{"formula": "InAs", "case": "+1.2% biaxial strain in the (111) plane", "experiment": "unstrained InAs (zinc blende, F-43m): highest zone-centre phonon 217.3 cm⁻¹ (300 K, Raman)", "xc": "PBEsol+D3(BJ)", "remark": "without LO-TO splitting", "ω_max(Γ) [1/cm]": 221}
{"formula": "LaCu2AlO4", "sg": "C2/m", "case": "at 2.5 GPa", "xc": "PBEsol", "electron effective mass m* [m₀]": 0.53}
{"formula": "YVB4", "sg": "No. 47", "xc": "PET-OMAD-S (machine-learned potential)", "enthalpy of formation [eV per atom]": -0.6}
{"formula": "TiSi4C5", "sg": "No. 160", "case": "at 4 GPa", "xc": "SevenNet-l3i5+D3(BJ) (machine-learned potential)", "volume per atom [Å^3/atom]": 11}
{"formula": "Hg2FI", "sg": "No. 107", "xc": "HSE06@PBE", "theoretical lowest direct bandgap [eV]": 3.544}
{"formula": "HfTa2Nb2C5", "sg": "No. 166", "case": "-3% biaxial strain in the (0001) plane", "xc": "PBE", "N(E) within ~0.2 eV of EF [states/eV per atom]": 0.303, "strain energy per atom [meV atom⁻¹]": 41.01, "average in-plane stress (σxx + σyy)/2 (tensile > 0) [GPa]": -19.31}
{"formula": "ordered Sn0.5Ge0.5", "sg": "No. 160", "case": "+3% biaxial strain in the (0001) plane, other dimensions held", "xc": "GFN1-xTB (tight binding)", "strain energy per atom [meV atom⁻¹]": 17.15, "average in-plane stress (σxx + σyy)/2 (tensile > 0) [GPa]": 2.898}
{"formula": "Ta2I2F11", "sg": "No. 5", "xc": "r2SCAN", "N(E) within ~0.4 eV of EF [states/eV per atom]": 0.154}